Computed values

With MACE-MPA-0 (machine-learned potential), we obtain for Zn₃PAs (space group Cmme, No. 67) a wavenumber of the lowest-lying optical phonon at the Brillouin zone centre (negative if imaginary) of -66.76 cm⁻¹.
Calculations on B3 AlAs ((111)-plane biaxial strain: -1%) with DFT (PBEsol) yield a strain-induced change in total energy of 2.317 meV per atom and a direction-averaged in-plane stress σ_ip (positive for tension) of -1.624 GPa.
With PBE+D3(BJ), we obtain for a sheet of CdHgBr₄ (+1.6% in-plane uniaxial strain perpendicular to the shortest lattice vector) a calculated minimum direct band gap of 2.113 eV.
Calculations on HfTiTa₂Si₈ (space group Pm, No. 6) ((001)-plane biaxial strain: -1.2%) with PET-OMAD-S (machine-learned potential) yield a mean atomic volume of 14.5 Å³ per atom.
Calculations on Sn₂GeSi (space group P4̄m2, No. 115) (P = 1.5 GPa) with hybrid DFT (HSE06) yield a calculated minimum direct band gap of 0.846 eV.
With DFT (PBEsol), we obtain for Ti₃Nb₃Al₂C₄ (space group P3̄m1, No. 164) a density of states within about 0.4 eV of the Fermi energy of 0.322 states/eV per atom.
Calculations on CuBiO₂ (space group Immm, No. 71) ((010)-plane biaxial strain: -1.5%) with hybrid DFT (HSE06) yield a calculated energy band gap of 1.64 eV.
Calculations on In3AlP4 (space group Cm) (-2.4% uniaxial strain along [001]) with DFT (r2SCAN) yield a lattice constant a of 13.65 Å, a b-axis lattice constant of 4.131 Å, a lattice parameter c of 6.926 Å, a D_calc of 4.282 g/cc, a ⟨d_NN⟩ of 2.449 Å and a minimum first-shell distance around Al of 2.363 Å.
Calculations on Ti₂HfCN₂ (space group I4/mmm, No. 139) ([001] axis strained uniaxially by -3%) with DFT (r2SCAN) yield a lattice constant a of 3.142 Å, a lattice parameter c of 12.60 Å, a D_calc of 8.389 g/cc, a ⟨d_NN⟩ of 2.058 Å, a minimum first-shell distance around Ti of 2.015 Å and a maximum distance from Ti to its first-shell neighbors of 2.222 Å.
Calculations on zircon-type ThGeO₄ ([100] axis strained uniaxially by -1%) with SevenNet-0 (machine-learned potential) yield a mean atomic volume of 14.6 Å³ per atom. In the lab, unstrained ThGeO4 (I41/amd) shows a volume of 14.24 Å³/atom (diffraction).
With DFT-LDA, we obtain for a sheet of Ge₂PBr (strained +2% along both in-plane axes) an ionization potential (IP) of 5.81 eV.
Calculations on Y₂InN₃ (space group Immm, No. 71) with PBE0@PBE yield a calculated energy band gap of 3.13 eV.
With DFT-LDA, we obtain for Na₃Sb (space group Pmm2, No. 25) (remark: doubtful) a density of states within about 0.2 eV of the Fermi energy of 0.218 states/eV per atom and a mean Fermi velocity ⟨v_F⟩ of 6.901 10⁵ m/s.
With DFT (PBEsol), we obtain for La₃Al₃N₂O₆ (space group Cm, No. 8) a mean atomic volume of 14.9 Å³ per atom.
Calculations on ZnCuSi₂ (space group Pmn2₁, No. 31) (using the CoCuSi₂ cell parameters) with DFT (PBEsol) yield a density of states within about 0.2 eV of the Fermi energy of 0.333 states/eV per atom.
Calculations on TiTa₂NbCo₈ (space group R3m, No. 160) ([0001] axis strained uniaxially by +1.6%) with DFT (PBEsol) yield a density of states within about 0.4 eV of the Fermi energy of 1.427 states/eV per atom, a spin polarization near E_F of -8.04 %, a max. atomic spin moment m_s of 0.277 μ_B, a strain-induced change in total energy of 3.480 meV per atom and a σ_uniaxial (tensile > 0) of 5.826 GPa.
Calculations on zinc-blende GaAs (space group F-43m) (+4.5% uniaxial strain along [110]) with bond-order (force field) yield a strain-induced change in total energy of 14.78 meV per atom and a σ_uniaxial (tensile > 0) of 4.634 GPa.
Calculations on Sr₂GaSbO₆ (space group Fm3̄m, No. 225) (+2% (110) biaxial strain, out-of-plane dimension fixed) with PET-MAD-S 1.6+D3(BJ) (machine-learned potential) yield a strain-induced change in total energy of 11.72 meV per atom and a direction-averaged in-plane stress σ_ip (positive for tension) of 7.372 GPa.
Calculations on RuIr3Ni2 (space group P3m1) with DFT (PBEsol) yield a density of states within about 0.2 eV of the Fermi energy of 1.285 states/eV per atom.
Calculations on GaAlSb2 (space group Cm) (+0.8% uniaxial strain along [001]) with DFT-LDA (remark: doubtful: the gap is so narrow that the bands may be inverted) yield a m_h* (harmonic average over directions) of 0.115 mₑ.
Calculations on NiAu (space group P4/mmm) (spins alternating (001) planes) with DFT (PBEsol) yield a magnetic moment per atom of 0.11 μB/atom.
Calculations on wurtzite CdS (space group P6₃mc, No. 186) ((0001)-plane biaxial strain: -0.8%) with DFT (PBE) yield a calculated minimum direct band gap of 1.099 eV. In experiments on unstrained CdS (wurtzite, P63mc), the band gap is 2.42 eV (at Γ).
With DFT-LDA, we obtain for YScTa₂O₈ (space group C2, No. 5) (+6.75% [100]/[010] shear strain) (remark: doubtful) an electron effective mass m* of 1.54 mₑ.
Calculations on inverse perovskite LiBaF₃ with SevenNet-0+D3(BJ) (machine-learned potential) yield a Voigt–Reuss–Hill shear modulus of 38.51 GPa, a VRH-averaged elastic modulus E of 97.08 GPa, an elastic stiffness coefficient c11 of 119.0 GPa, an elastic stiffness coefficient c12 of 41.80 GPa, an elastic stiffness coefficient c44 of 38.46 GPa and a Poisson's ratio from the Hill-averaged bulk and shear moduli of 0.260. In experiments on LiBaF3 (Pm-3m), the shear modulus is 45.78 GPa (cubic, 293 K, Hill average of single-crystal elastic constants, ultrasonic pulse), the C11 is 130 GPa, the C12 is 46.5 GPa, the C44 is 48.7 GPa and the Poisson's ratio is 0.244 (single crystal, 293 K, Hill average of single-crystal constants, ultrasonic pulse).